PET-OMAD-S (machine-learned potential) run on ordered Ta0.5Nb0.5As (#166) finished: VRH shear modulus G = 37.36 GPa, aggregate Young's modulus Y (VRH) = 104.0 GPa, stiffness matrix element C11 = 212.6 GPa, stiffness matrix element C12 = 115.3 GPa, stiffness matrix element C13 = 151.1 GPa, stiffness matrix element C33 = 177.1 GPa
PBE+D4 run on elemental sodium (#229) finished: calculated bandgap energy = 0.00 eV; vs measured: band gap = 0 eV (bcc, a metal, no gap)
PBE run on MgMnZnN3 (Cc), no spin finished: energy relative to the FM-initialized state = 228.2 meV per Mn atom
PBE run on In3ScO6 (#146), on the lattice of In3AlO6 finished: calculated bandgap energy = 2.44 eV
PBEsol run on stannous sulfide (#62), -1.6% biaxial strain in the (010) plane finished: lattice parameter a = 10.96 Å, lattice constant b = 4.030 Å, cell length c = 4.161 Å, theoretical density = 5.449 g/cc, mean nearest-neighbour (NN) spacing = 2.613 Å, shortest bond length from Sn to its first coordination sphere = 2.613 Å; vs measured: SnS (Pnma): a = 11.4, b = 4.091, c = 4.21 Å (diffraction, on the paper's own axes); unstrained SnS (Pnma): density = 5.27 g/cm³
PBEsol run on rock-salt scandium monocarbide finished: density of states within about 0.2 eV of the Fermi energy = 0.683 states/eV per atom, average Fermi velocity = 5.823 10⁵ m/s
MACE-MPA-0 (machine-learned potential) run on BaSrNb2O6 (P4/mmm) finished: volume = 13.9 A^3/atom
PBEsol run on In2GaScAs4 (#156) finished: calculated minimum direct band gap = 0.216 eV